Calculated properties

Ti6Bi2N, (0001) film, about 14 Å thick (on the ordered crystal's own axes)
functional: DFT-r2SCAN
E_vac − E_F: 3.93 eV

NiAsS [Pca21, No. 29]
functional: r²SCAN+rVV10
volume per atom: 15.1 Å3/atom
measured: NiAsS (P213): volume = 15.34 Å³/atom (diffraction)

YZnGe [P63/mmc], Ga substituting for Zn, 1 in 12
functional: DFT-HSE06
DOS within ~0.4 eV of E_F: 0.206 states/eV per atom

TiCoNiCu [P4mm, No. 99], (110) facet, 6.3 Å film
functional: DFT (LDA)
DOS within ~0.2 eV of E_F: 0.959 states/eV per atom
DOS spin polarization near E_F: -20.67 %
maximum local spin moment: 0.383 μB

orthorhombic IrSi, (110) facet, 8.4 Å film
functional: SOGGA
DOS within ~0.2 eV of E_F: 0.466 states/eV per atom

wurtzite InP
functional: DFT-PBEsol
volume per atom: 25.4 Å3/atom
measured: InP (F-43m): volume = 25.27 Å³/atom (diffraction)

beta-SeO2, iron substituting for selenium (site 2 of 2), 1 in 8
functional: r²SCAN-L
cell spin magnetic moment: 4 μB
maximum local spin moment: 2.949 μB

Hf2Zr3C2N3 [I4/mmm]
functional: DFT-PBEsol
E_form: -1.59 eV per atom

Cs2ZrBr5I [I4mm, No. 107], potassium substituting for cesium, 1 in 8
functional: MACE-MPA-0 (machine-learned potential)
substitution energy: 0.42 eV

Mg6MnFeO8 [P4/mmm, No. 123], sulfur substituting for oxygen (next to 6 Mg), 1 in 16
functional: DFT-HSE06
cell spin magnetic moment: 2 μB
maximum local spin moment: 4.547 μB

Co3CuS8 [R-3, No. 148], selenium substituting for sulfur (next to 3 Co and 1 S), 1 in 16
functional: r²SCAN+SOC
DOS within ~0.4 eV of E_F: 0.551 states/eV per atom

CsClF2 [Pnnm, No. 58], (001) facet, 9.7 Å film
functional: DFT-PBEsol
IP: 6.46 eV

Rb2LiCrBr6 [P-3m1, No. 164], (10-10) facet, 12.6 Å film
functional: DFT-HSE06
IP: 6.50 eV

Ca3SiO [Pm-3m, No. 221], germanium substituting for silicon, 1 in 7
functional: r²SCAN+SOC
calculated HOMO-LUMO gap: 0.169 eV

NiCuAl3 [P3m1]
functional: DFT-r2SCAN
lattice parameter along the a axis: 4.064 Å
lattice constant c: 4.883 Å

Hf3PtSe8 [C2/m, No. 12], neutral vacancy on the hafnium sublattice (site 1 of 2), 36-atom cell
functional: r²SCAN+D3(BJ)
average outward displacement of the defect's nearest neighbors: -0.376 Å
maximum host-atom displacement Δr_max: 2.133 Å

1T-PdSe2, (11-20) facet, 5.6 Å film
functional: r²SCAN+rVV10
DOS within ~0.2 eV of E_F: 0.426 states/eV per atom

Ge8Sn4SeSTe10 [Cm, No. 8]
functional: MACE-MPA-0 (machine-learned potential)
modulus of rigidity (Hill average): 12.60 GPa
VRH-averaged elastic modulus E: 33.03 GPa
highest Γ-point phonon frequency of the simulation cell: 201.9 cm^-1
ν_H: 0.311
longitudinal wave velocity of the polycrystalline aggregate: 2.814 km s⁻¹
transverse sound velocity v_t of the polycrystalline aggregate: 1.473 km s⁻¹

spinel MgSc2Se4 [Fd-3m]
functional: rev-vdW-DF2
E_form: -1.62 eV per atom

Sr3SeTe2 [Immm, No. 71], (001) facet, 20.6 Å film
functional: optB88-vdW
IP: 4.13 eV

Cd4ZnSeTe4 [I-4m2, No. 119]
functional: r²SCAN+SOC
CBM effective mass: 0.09 m_e

PtNiF2 [R-3m, No. 166], (11-20) facet, 8.4 Å film
functional: DFT-r2SCAN
⟨d_NN⟩: 2.057 Å
geometric slab thickness excluding atomic radii: 7.819 Å
minimum atomic pair distance r_min: 1.850 Å

HfNAt, sheet
functional: DFT-HSE06
calculated widest DOS gap near the Fermi level E_F: 2.051 eV
calculated HOMO-LUMO gap: 2.051 eV

InGa4As4Sb [Imm2]
functional: PET-OMAD-S (machine-learned potential)
volume per atom: 24.9 Å3/atom

BiSb2Te3 [P-3m1, No. 164], neutral vacancy on the tellurium sublattice (next to 3 Bi and 3 Sb), 48-atom cell, from the pure elements
functional: rVV10
formation enthalpy: 1.82 eV

In3GaAl2N6 [R3, No. 146], neutral aluminum-on-indium antisite defect, 24-atom cell, from the pure elements
functional: r²SCAN+D3(BJ)
formation enthalpy: -3.31 eV

AlSiTe [R-3m, No. 166], sheet, 1 layer
functional: rVV10
IP: 5.13 eV

HMnNiO3 [Cmc21, No. 36], silver substituting for manganese, 1 in 4
functional: DD-RSH-CAM
calculated widest DOS gap near the Fermi level E_F: 2.833 eV
calculated HOMO-LUMO gap: 2.833 eV
cell spin magnetic moment: 4 μB
maximum local spin moment: 3.574 μB

Al2S3 [C2/m, No. 12], (100) facet, 7.4 Å film
functional: LAK
IP: 6.61 eV

Sc2MnS4 [C2/m, No. 12], chlorine substituting for sulfur (4-fold site), 1 in 16
functional: PBEsol+DMFT
max. long-lived d moment (PM state): 4.759 μB
max. d-shell μ_inst: 4.785 μB

Cd4ZnHgTe6 [P1]
functional: PET-OMAD-S (machine-learned potential)
compression modulus: 41 GPa

TiRu6Al5 [I4/mmm, No. 139]
functional: DFT-PBEsol
DOS within ~0.4 eV of E_F: 0.702 states/eV per atom